DFT results

SCAN+rVV10 run on Ga3Al2As2Sb3 (R3m) finished: conduction-band effective mass = 0.05 m_0
GAM run on GeS2 (Fdd2) finished: average volume per atom = 28.5 A^3/atom; vs measured: volume 24.82 Å³/atom (diffraction)
GGA-PBEsol run on AuIn (C2/m) (remark: without LO-TO splitting) finished: highest-frequency Γ mode without LO–TO splitting = 138 cm^-1
r²SCAN run on Mn2CuGe (P4/mmm) finished: density = 7.792 g/cm³, mean distance to the closest neighbouring atom = 2.638 angstrom, unit cell dimension a = 3.768 angstrom, c-axis lattice parameter = 3.692 angstrom, mean distance between the manganese site and the 12 closest atoms = 2.647 angstrom
PBEsol+SOC run on NaCeOsH6 (F-43m), at 8 GPa finished: maximum local spin moment = 0.833 μ_B, magnitude of the largest atomic orbital magnetic moment = 0.764 μ_B
r²SCAN run on Na2HfCl2Br4 (C2/m), on the lattice of In2HfCl2Br4 finished: mean distance to the closest neighbouring atom = 2.652 angstrom, mean distance between the sodium site and the 5 closest atoms = 3.128 angstrom
GGA-PBEsol run on GaO (Imm2) finished: unit cell dimension a = 3.085 angstrom, unit-cell parameter b = 8.123 angstrom, c-axis lattice parameter = 4.892 angstrom, density = 4.645 g/cm³, mean distance to the closest neighbouring atom = 1.895 angstrom
r²SCAN run on Heusler Ni2CuSb (remark: without LO-TO splitting) finished: highest-frequency Γ mode without LO–TO splitting = 214 cm^-1
PBEsol+D3(BJ) run on CaSbO2Cl (P21/m) finished: average volume per atom = 17.9 A^3/atom
r2SCAN+D3(BJ) run on La5Nb2O12 (C2/m) (remark: doubtful: a missing or small moment may come from starting with too little spin, or none) finished: electronic density of states near the Fermi level (within about 0.4 eV) = 0.107 states/eV per atom
r²SCAN run on V5Si (Cmmm), at 3 GPa finished: average volume per atom = 12.8 A^3/atom
GFN1-xTB (tight binding) run on fluorite-type NiSi2, +2% uniaxial strain along [110] finished: E(ε) − E(0) = 0.204 meV atom⁻¹, uniaxial stress (+ tensile, − compressive) = 0.326 GPa
HISS run on WNbFe (Imma) finished: frequency of the lowest Γ-point optical mode (negative values denote imaginary frequencies) = 90.01 cm^-1
HSE run on cubic ReO3, +1% uniaxial strain along [111] finished: calculated energy band gap = 0.00 eV; vs measured: unstrained ReO3 (Pm-3m): band gap 0 eV (a metal, no gap)
GGA-PBEsol run on 2H-ScCuO2 (P63/mmc), +1.12% shear strain between [0001] and [11-20] finished: frequency of the lowest Γ-point optical mode (negative values denote imaginary frequencies) = 50.96 cm^-1
BLYP run on TiMoCo6 (P4/mmm), on the lattice of TiMoRu6 (remark: doubtful) finished: net magnetic moment μ = 0.45 Bohr magnetons per atom